{"compound": "Nb2SbO7F", "space_group": "Cmmm, #65", "system": "-1.5% biaxial strain in the (001) plane", "method": "DFT-PBEsol", "V/N [Å³ per atom]": 11.7}
{"compound": "CaSn2Cd3O6 (calcium tin cadmium oxide)", "space_group": "P4mm, #99", "system": "on the lattice of CaSn2Zn3O6", "method": "DFT-r2SCAN", "D(E) averaged from about 0.4 eV below to about 0.4 eV above EF [states/eV per atom]": 0.266}
{"compound": "HfTiSiGe", "space_group": "P21/m", "method": "DFT-PBEsol", "formation energy [eV per atom]": -0.77}
{"compound": "Zn2WO4 (zinc tungsten oxide)", "space_group": "C2/c, #15", "method": "DFT-r2SCAN", "V/N [Å³ per atom]": 13.4}
{"compound": "C4H4N8O2", "space_group": "P21/c", "system": "at 6 GPa", "method": "HSE06+D3(BJ)", "lowest optical phonon frequency at Γ (imaginary shown as negative) [cm^-1]": 73.92}
{"compound": "Nb4GaS8", "space_group": "F-43m", "system": "at 4 GPa", "method": "DFT-HSE06", "calculated bandgap energy [eV]": 0.00, "expt.": "Nb4GaS8 (cubic lacunar spinel, F-43m) at ambient pressure: band gap = 0.13 eV (single crystal, 300 K, infrared reflectivity)"}
{"compound": "CuAgAl2S3Te", "space_group": "P1, #1", "system": "P1 order with 50% unlike pairs", "method": "DFT (LDA)", "remark": "doubtful: it includes the strain energy of another functional's geometry", "energy difference ΔE with respect to the P1 arrangement having 67% dissimilar-atom pairs [meV per atom]": 56.33}
{"compound": "CaScAl6", "space_group": "P4/mmm", "method": "DFT-HSE06", "D(E) averaged from about 0.2 eV below to about 0.2 eV above EF [states/eV per atom]": 0.270}
{"compound": "RbAg3I6", "space_group": "Cmmm", "system": "at 3 GPa", "method": "DFT-HSE06", "D(E) averaged from about 0.2 eV below to about 0.2 eV above EF [states/eV per atom]": 0.246}
{"compound": "intermetallic Pd2AlPb3", "space_group": "Fmm2, #42", "method": "DFT-PBEsol", "bulk modulus K [GPa]": 82}
{"compound": "BaLuP2O8", "space_group": "P-3m1, #164", "method": "DFT-r2SCAN", "V/N [Å³ per atom]": 15.7}
{"compound": "intermetallic URuGa5", "space_group": "P4/mmm, #123", "method": "LDA (VWN)", "remark": "not the ground state", "D(E) averaged from about 0.2 eV below to about 0.2 eV above EF [states/eV per atom]": 0.898, "spin polarization ratio near the Fermi energy [%]": 1.97, "maximum local spin moment [Bohr magnetons]": 1.171}
{"compound": "Fe3AlSiGe", "space_group": "P4/mmm, #123", "method": "DFT-PBEsol", "formation energy [eV per atom]": -0.38}
{"compound": "monoclinic SrAl2O4", "system": "-0.5% biaxial strain in the (010) plane", "method": "DFT-HSE06", "calculated bandgap energy [eV]": 5.99, "expt.": "unstrained SrAl2O4 (P21): optical gap = 6.5 eV (onset of fundamental absorption in VUV spectra)"}
{"compound": "Ni12AlP3 (nickel aluminum phosphide)", "space_group": "P4/mmm, #123", "system": "-1.6% biaxial strain in the (100) plane", "method": "DFT-PBEsol", "V/N [Å³ per atom]": 10.2}
{"compound": "GaAlN2", "space_group": "Cm", "system": "+0.75% biaxial strain in the (100) plane", "method": "DFT-r2SCAN", "V/N [Å³ per atom]": 11.0}
{"compound": "intermetallic MnAu14Sn", "space_group": "P4/mmm, #123", "method": "DFT-r2SCAN", "formation energy [eV per atom]": -0.04}
{"compound": "SrCu2GeS4", "space_group": "I-42m, #121", "system": "on the lattice of CaCu2GeS4", "method": "DFT-PBEsol", "optical transition energy (median) [eV]": 4.540}
{"compound": "Y2TiNiSi2 (yttrium titanium nickel silicide)", "space_group": "P-4m2, #115", "method": "DFT-PBEsol", "formation energy [eV per atom]": -0.75}
{"compound": "Ba4SnBr10 (barium tin bromide)", "space_group": "I4/m, #87", "method": "DFT-r2SCAN", "formation energy [eV per atom]": -2.30}
{"compound": "Ca3Mn2CoRu3P6", "space_group": "F222, #22", "method": "TM", "D(E) averaged from about 0.4 eV below to about 0.4 eV above EF [states/eV per atom]": 0.557}
{"compound": "intermetallic Ir4CuPd3", "space_group": "Fmm2, #42", "method": "PET-OMat-S (machine-learned potential)", "remark": "without LO-TO splitting", "highest Γ-point phonon frequency [cm^-1]": 247}
{"compound": "BaAuP (barium gold phosphide)", "space_group": "I-4m2, #119", "system": "on the lattice of SrAuP", "method": "PET-OMat-S (machine-learned potential)", "bulk modulus K [GPa]": 87}
{"compound": "C14H16P2S6", "space_group": "P-1, #2", "system": "at 4 GPa", "method": "HSE06+D3(BJ)", "calculated bandgap energy [eV]": 0.81}
{"compound": "GaScN2", "space_group": "P-3m1", "method": "HSE06+D3", "calculated minimum direct band gap [eV]": 3.194}
{"compound": "Na2ZnSiSe4", "space_group": "I-4, #82", "system": "at 4 GPa", "method": "DFT-HSE06", "V/N [Å³ per atom]": 22.8}
{"compound": "β-W-type Nb3In", "system": "-1% biaxial strain in the (001) plane", "method": "SCAN", "D(E) averaged from about 0.2 eV below to about 0.2 eV above EF [states/eV per atom]": 1.407}
{"compound": "Hf2GeSi2", "space_group": "P4/mbm, #127", "method": "DFT-PBEsol", "D(E) averaged from about 0.2 eV below to about 0.2 eV above EF [states/eV per atom]": 0.676}
{"compound": "intermetallic Ni3Sn2In", "space_group": "Cmcm, #63", "method": "BEEF-vdW", "V/N [Å³ per atom]": 18.1}
{"compound": "C2P2Te3", "space_group": "Pnma, #62", "method": "DFT-r2SCAN", "remark": "doubtful: it includes the strain energy of another functional's geometry", "formation energy [eV per atom]": 0.85}
{"compound": "Pd2Si5GeP4", "space_group": "P1, #1", "system": "-4.5% uniaxial strain along [010]", "method": "PBEsol0", "calculated bandgap energy [eV]": 1.14}
{"compound": "intermetallic TaAg8", "space_group": "I4/mmm, #139", "method": "DFT-PBEsol", "V/N [Å³ per atom]": 16.8}